Simulation summary

monoclinic elemental silicon (space group C2/m), under 1 GPa
functional: SCC-DFTB (tight binding)
volume: 21.0 Å³ per atom
measured: Si (Fd-3m) at ambient pressure: volume = 20.02 Å³/atom (300 K, diffraction)

orthorhombic SrAlAuS3 (space group Cmcm)
functional: MACE-MPA-0 (machine-learned potential)
volume: 22.3 Å³ per atom

monoclinic Sb2SeSTe (space group Cc)
functional: PBEsol
remark: doubtful
static dielectric constant: 43.4

monoclinic FrTl2NbSeS3 (space group Cm)
functional: HSE06
remark: doubtful: it includes the strain energy of another functional's geometry
energy of mixing from FrTl2NbS4 and FrTl2NbSe4 in the I-42m structure: -10.49 meV/atom

tetragonal SrGaSn3 (space group I4mm)
functional: SOGGA11
formation energy: -0.46 eV per atom

rhombohedral PdAl4Si (space group R-3m)
functional: PET-OMat-S (machine-learned potential)
volume: 17.8 Å³ per atom

orthorhombic Mn4ZnAl (space group Cmmm)
functional: r2SCAN
remark: without LO-TO splitting
highest zone-center phonon: 368 cm⁻¹

rhombohedral LaIrH6 (space group R-3m)
functional: r2SCAN
electron effective mass: 0.70 electron masses

tetragonal ZrSc7As4 (space group I-42m)
functional: HSE06
calculated band gap: 0.00 eV

monoclinic Hg2Ge2P3Sb (space group C2)
functional: HISS+SOC
calculated band gap: 0.73 eV

tetragonal Ga3P2Sb (space group I-4m2), (001) in-plane biaxial strain of +1.6%
functional: TASK
calculated smallest direct gap: 1.206 eV
measured: Ga3P2Sb (alloy, F-43m): band gap = 1.65 eV (film)

tetragonal magnesium germanium diphosphide (space group P-4m2)
functional: r2SCAN
density: 3.013 g/cm³
mean distance to the nearest neighbour: 2.394 Å
lattice constant a: 3.846 Å
lattice constant c: 5.921 Å
mean distance from the Mg site to its 4 nearest neighbours: 2.497 Å
measured: MgGeP2 (sphalerite, F-43m): density = 2.92 g/cm³ (298 K, X-ray)

TaNb3Se2 (space group P4mm), +3% biaxial strain in the (001) plane, other dimensions held
functional: r2SCAN+D3(BJ)
lowest optical phonon at the zone centre (negative if imaginary): 46.71 cm⁻¹

trirutile-type magnesium ditantalate, +3% biaxial strain parallel to (001), zero out-of-plane strain
functional: PET-OMat-S+D3(BJ) (machine-learned potential)
energy relative to the unstrained cell: 24.28 meV/atom
mean in-plane stress, positive in tension: 10.44 GPa

tetragonal TiGeTe (space group P4/nmm)
functional: PBEsol+DMFT
calculated band gap: 0.00 eV

Mn2AlB2 MAB phase (space group Cmmm), +3% biaxial strain in the (001) plane
functional: MACE-MPA-0 (machine-learned potential)
remark: without LO-TO splitting
highest zone-center phonon: 738 cm⁻¹

monoclinic Cu2HgSiSeS2Te (space group Cm), uniaxial ε_[100] = -1.5%, ε⊥ = 0
functional: PBEsol
calculated band gap: 0.24 eV

tetragonal In4PAs2Sb (space group P-4m2)
functional: r2SCAN
remark: doubtful
lowest optical phonon at the zone centre (negative if imaginary): 40.31 cm⁻¹

tetragonal ordered CdSe0.5Te0.5 (space group P-4m2), uniaxial strain ∥ [001]: -1.5%
functional: PBEsol
calculated band gap: 0.40 eV

Ag3SnF7 (space group Cm)
functional: r2SCAN
mean distance from the Sn site to its 7 nearest neighbours: 2.040 Å

tetragonal CoCuSn2 (space group I-4m2)
functional: PBEsol
formation energy: 0.25 eV per atom

monoclinic In2Al2PAs3 (space group Cm)
functional: r2SCAN+D3(BJ)+SOC
formation energy: -0.49 eV per atom

monoclinic AgSeO3 (space group P21/m), (001) in-plane biaxial strain of +3%
functional: HSE06
lowest optical phonon at the zone centre (negative if imaginary): -257.9 cm⁻¹

trigonal La2YO3 (space group P-3m1)
functional: WC+SOC
density of states within about 0.2 eV of the Fermi level: 0.480 states/eV per atom

orthorhombic AlBNP (space group Pmm2), (010) in-plane biaxial strain of -3%
functional: HSE06
remark: without LO-TO splitting
highest zone-center phonon: 882 cm⁻¹

monoclinic iridium dinitride (space group P21/c), (010) in-plane biaxial strain of +2.4%
functional: r2SCAN+D3(BJ)-ATM
calculated smallest direct gap: 0.940 eV

cubic Hf3In (space group Pm-3n)
functional: MS-PBEl
formation energy: -0.16 eV per atom

orthorhombic Pb2SnSTeSe (space group Imm2)
functional: HSE06
remark: without LO-TO splitting
highest zone-center phonon: 177 cm⁻¹

V3Cr (space group P4/mmm), on the lattice of Ta3Cr
functional: optPBE-vdW
remark: doubtful
calculated band gap: 0.00 eV

K2SrSnTe4 (space group I-42m), -0.75% uniaxial strain along [100]
functional: PBEsol
remark: doubtful
static dielectric constant: 11.8

tetragonal HfRuRh2B (space group P4/mmm)
functional: HSE06
remark: doubtful: it includes the strain energy of another functional's geometry
formation energy: -0.87 eV per atom

Cd3ZnSTe3 (space group R3m), +1.5% biaxial strain in the (11-20) plane
functional: HSE06
volume: 31.7 Å³ per atom